DFT results

compound  space group  case  measured  method  result
double perovskite Cs2CuBiCl6  -  -  -  SevenNet-l3i5 (machine-learned potential)  lowest Γ-point phonon frequency excluding acoustic modes (imaginary reported as negative) 38.11 1/cm
TiMoNi3Al3  R3m  -  -  PET-OMat-S (machine-learned potential)  lowest Γ-point phonon frequency excluding acoustic modes (imaginary reported as negative) 85.83 1/cm
TiTaRu2  P4/mmm  on the lattice of TiWRu2  -  GGA-PBE  lowest Γ-point phonon frequency excluding acoustic modes (imaginary reported as negative) 125.3 1/cm
GaAlN2  R3m  -  Al0.5Ga0.5N (alloy, P63mc): electronic permittivity 4.4 (film, in the basal plane, infrared ellipsometry)  GGA-PBEsol  lowest Γ-point phonon frequency excluding acoustic modes (imaginary reported as negative) 176.0 1/cm; ⟨ε_∞⟩ 5.183
Al4As3Bi  P3m1  -  -  SevenNet-l3i5+D3(BJ) (machine-learned potential)  lowest Γ-point phonon frequency excluding acoustic modes (imaginary reported as negative) 33.91 1/cm
LaAsO4 (lanthanum arsenate)  I4_1/amd  -  -  r²SCAN  lowest Γ-point phonon frequency excluding acoustic modes (imaginary reported as negative) 89.15 1/cm; ⟨ε_∞⟩ 3.377; directionally averaged long-wavelength refractive index 1.837; optical birefringence (extraordinary minus ordinary) 0.105
Ga3AlAs4  P-4m2  +2% biaxial strain in the (001) plane  -  GGA-PBEsol  lowest Γ-point phonon frequency excluding acoustic modes (imaginary reported as negative) 66.01 1/cm
titania-II  -  (010) in-plane biaxial strain of +1.5%  unstrained TiO2 (phase not stated): refractive index 2.9 (at 488 nm, 298 K); unstrained TiO2 (rutile, P42/mnm): electronic permittivity 7  GGA-PBE  lowest Γ-point phonon frequency excluding acoustic modes (imaginary reported as negative) 110.4 1/cm; ⟨ε_∞⟩ 7.587; directionally averaged long-wavelength refractive index 2.755
Li3Cd  Fm-3m  -  -  GGA-PBE  lowest Γ-point phonon frequency excluding acoustic modes (imaginary reported as negative) 172.4 1/cm
wurtzite InP  P63mc  -  -  Vashishta (force field)  lowest Γ-point phonon frequency excluding acoustic modes (imaginary reported as negative) 78.58 1/cm
Cu5Cl3Br2  Immm  -  -  GFN1-xTB (tight binding)  lowest Γ-point phonon frequency excluding acoustic modes (imaginary reported as negative) 55.43 1/cm
InGaTe2  I222  (001) in-plane biaxial strain of -4.5%  -  r²SCAN  lowest Γ-point phonon frequency excluding acoustic modes (imaginary reported as negative) -52.30 1/cm